Calculated properties

We ran r2SCAN on AuPt12Sb3 (P4/mmm) and found that its states at the Fermi level is 0.40 per eV per atom.
We ran r2SCAN on the Mössbauer signal from 121Sb nuclei in Ga2Nb5Sb (I4/mcm) and found that its isomer shift against InSb (Sb) is 2.80 mm/s, its quadrupole coupling (Sb) is -3.32 mm/s, its field gradient Vzz (Sb) is 7.58 ×10²¹ V/m² and its field gradient's asymmetry (Sb) is 0.00.
We ran r²SCAN+U on Rb2KFeF6 (Fm-3m) and found that its Curie Weiss temperature is -1.3 K.
When Au7Zn2Al (P3m1) is calculated with r2SCAN, the field gradient Vzz (Al) is 1.88 ×10²¹ V/m², the field gradient's asymmetry (Al) is 0.00, the quadrupole coupling size (Al) is 6.66 MHz and the highest NQR line (Al) is 2.00 MHz.
When spinel cadmium thioindate is calculated with r2SCAN, the mean electron mass is 0.15 electron masses. Measurements on it find an electron mass of 0.19 m_e (single crystal, density-of-states mass from Seebeck and Hall measurements).
When V6Cu2O15 (P-1) is calculated with r²SCAN+U, the states at the Fermi level per eV per atom of its element (Cu 3d) is 0.042, the states at the Fermi level per eV per atom of its element (V 3d) is 0.39 and the states at the Fermi level per eV per atom of its element (O 2p) is 0.042.
When the Mössbauer signal from 121Sb nuclei in silver antimony disulfide (AgSbS2) (Fdd2) is calculated with r2SCAN, the isomer shift against InSb (Sb) is -5.97 mm/s, the quadrupole coupling (Sb) is 7.63 mm/s, the field gradient Vzz (Sb) is -17.4 ×10²¹ V/m² and the field gradient's asymmetry (Sb) is 0.69.
When cesium hexafluoroniobate(V) (CsNbF6) (R-3) is calculated with r²SCAN shifted to the HSE06 gap, the refractive index at long wavelengths is 1.53, the electronic permittivity is 2.33, the refractive index at 589 nm is 1.54, the birefringence at long wavelengths is 0.013, the birefringence at 589 nm is 0.013 and the Abbe number is 59.
We ran r2SCAN on Ru2CuCsO8 (R-3) and found that its nearest neighbours (Ru–O) is 1.73 Å, its nearest neighbours (Cu–O) is 2.02 Å and its nearest neighbours (Cs–O) is 3.12 Å.
When Al3CuPd2Y3 (P-62m) is calculated with r2SCAN, the colour CIELAB (L*) is 78, the colour CIELAB (a*) is 0.00, the colour CIELAB (b*) is 2 and the colour CIELAB (C*) is 2.
We ran r²SCAN+rVV10 shifted to the HSE06 gap on RbZnIBr2 (P21/m) and found that its refractive index at 589 nm (along b) is 1.80, its refractive index at 589 nm (along c) is 1.83 and its refractive index at 589 nm (perpendicular to the bc plane) is 1.90.
When ErNaS2 (R-3m) is calculated with r²SCAN shifted to the HSE06 gap, the refractive index at long wavelengths is 2.20, the electronic permittivity is 4.83, the refractive index at 589 nm is 2.29, the birefringence at long wavelengths is 0.109, the birefringence at 589 nm is 0.134 and the Abbe number is 17.
When Zr3BBi (Cmcm) is calculated with r2SCAN, the volume is 20.3 Å³ per atom.
When NdMn4Al8 (I4/mmm) is calculated with r2SCAN (remark: 4f moments left out), the log moment slope with log volume is 1.33 and the hydrostatic bulk modulus is 92.1 GPa.
We ran r2SCAN on Zr2O (P42/mnm) and found that its states at the Fermi level is 0.45 per eV per atom.
We ran r²SCAN+rVV10 on Rb2SnSb2Se6 (P-3) and found that its field gradient Vzz (Rb) is -1.80 ×10²¹ V/m², its field gradient's asymmetry (Rb) is 0.00, its quadrupole coupling size (Rb) is 5.81 MHz, its highest NQR line (Rb) is 2.90 MHz, its field gradient Vzz (Sn) is -1.24 ×10²¹ V/m² and its field gradient's asymmetry (Sn) is 0.00.
When AgAuSn4 (I-4m2) is calculated with r2SCAN, the interband ε2 (3 eV) is 6.1 and the interband ε2 (5 eV) is 3.6.
We ran r2SCAN on Al3NbZr4 (I4/mcm) and found that its energy of formation is -0.43 eV per atom.
When ordered Hf0.75Ti0.25Al2 (R3m) is calculated with r2SCAN, the states at the Fermi level per eV per atom of its element (Hf 5d) is 0.49, the states at the Fermi level per eV per atom of its element (Ti 3d) is 0.79 and the states at the Fermi level per eV per atom of its element (Al 3p) is 0.023.
We ran r2SCAN on InZn6Au12 (R-3) and found that its quadrupole coupling size (In) is 29.6 MHz and its highest NQR line (In) is 4.93 MHz.
When AsP2O7 (P1) is calculated with r2SCAN, the electrons per atom (filled shells, As 4s) is 1.2, the band centre from the valence band top (filled shells, As 4s) is -8.71 eV, the electrons per atom (filled shells, As 4p) is 1.4, the band centre from the valence band top (filled shells, As 4p) is -7.00 eV, the electrons per atom (filled shells, P 3p) is 1.1 and the band centre from the valence band top (filled shells, P 3p) is -6.49 eV.
We ran r2SCAN on Sc2VFe3 (P63/mmc) and found that its site moments (Sc) is -0.55 μB, its site moments (V) is -1.90 μB and its site moments (Fe) is 2.41 μB.
When GaNaCs2P2 (Ibam) is calculated with HSE06, the calculated band gap is 2.16 eV.
When Ga2ZnPo4 (P-42m) is calculated with r²SCAN+rVV10 shifted to the HSE06 gap, the refractive index at 589 nm (across c) is 3.88 and the refractive index at 589 nm (along c) is 4.33.
We ran r2SCAN on ZnAu3Mg2 (P4/mmm) and found that its colour CIELAB (L*) is 94, its colour CIELAB (a*) is -1, its colour CIELAB (b*) is 0.00 and its colour CIELAB (C*) is 1.
When Cu3SeS2 (Cmcm) is calculated with r2SCAN, the width of hyperbolic range is 0.56 eV and the mean interband ε2 from 800 to 2500 nm is 4.4.
When ZnFe4Zr5 (P4/mmm) is calculated with r2SCAN, the net moment is 0.00 μB per atom.
When InAg5Sr12 (Immm) is calculated with r2SCAN, the resistivity times mean free path along worst axis is 56.1 ×10⁻¹⁶ Ω m².
We ran r²SCAN shifted to the HSE06 gap on SrAlO4B (Pccn) and found that its refractive index at long wavelengths is 1.62, its electronic permittivity is 2.62, its refractive index at 589 nm is 1.63, its birefringence at long wavelengths is 0.016, its birefringence at 589 nm is 0.017 and its Abbe number is 65.
When Pd2YLaAs2 (P-3m1) is calculated with r2SCAN, the mean Bader basin volume (La) is 21.5 Å³, the mean Bader basin volume (Y) is 15.1 Å³, the mean Bader basin volume (Pd) is 21.5 Å³ and the mean Bader basin volume (As) is 23.8 Å³.
When Ni3Mg9Ca (C2/m) is calculated with r2SCAN, the electrons per atom (filled shells, Ni 3d) is 9.1 and the band centre from the Fermi level (filled shells, Ni 3d) is -1.43 eV.
When SbAsF8 (P21/m) is calculated with r²SCAN+rVV10, the energy above hull is 0.0 meV/atom, the cohesive energy is 3.69 eV/atom, the density is 3.91 g/cm³ and the formation energy with spin-orbit coupling is -2.386 eV/atom.